Computed values

SrTiF5 [C2/c] by HLE17 => magnetic moment per atom 0.14 μB per atom
Fe-Ni compound Fe7Ni [R-3m] by r²SCAN => magnetic moment per atom 2.47 μB per atom
Ni5Ge [C2/m] by HSE06 => magnetic moment per atom 0.55 μB per atom
Fe-Pd compound FePd3 [P4/mmm] by PBEsol => magnetic moment per atom 0.00 μB per atom; vs observed: FePd3 (Pm-3m): saturation moment per atom = 1.09 μB (experimental moment per formula unit)
manganese aluminum telluride (MnAlTe) [F-43m], using the MnRhTe cell parameters by PBEsol => magnetic moment per atom 1.00 μB per atom
gamma′-Ni3Al, +1.6% biaxial strain in (001), no Poisson relaxation by r2SCAN+rVV10 => magnetic moment per atom 0.23 μB per atom; vs observed: unstrained Ni3Al (Pm-3m): saturation moment per atom = 0.0563 μB (magnetization measurement)
iron nickel phosphide (FeNiP) [P-62m] by HSE06 => magnetic moment per atom 0.99 μB per atom
D019 Ni3In, +4.5% equibiaxial strain in (11-20) by vdW-DF => magnetic moment per atom 0.00 μB per atom
Ti3V2WRh3Ga3 [Imm2] by HSE06 => magnetic moment per atom 0.66 μB per atom
iron germanide (Fe3Ge) [Pm-3m], uniaxially strained by -3% along [111] by r2SCAN+SOC => magnetic moment per atom 1.94 μB per atom; vs observed: unstrained Fe3Ge (cubic, Pm-3m): saturation moment per atom = 1.65 μB
silver iron tin sulfide (Ag2FeSnS4) [Fmm2] by LDA => magnetic moment per atom 0.00 μB per atom
BaSrCrTaO6 [F-43m], at 4 gigapascals by HSE06 (remark: not the ground state) => magnetic moment per atom 0.30 μB per atom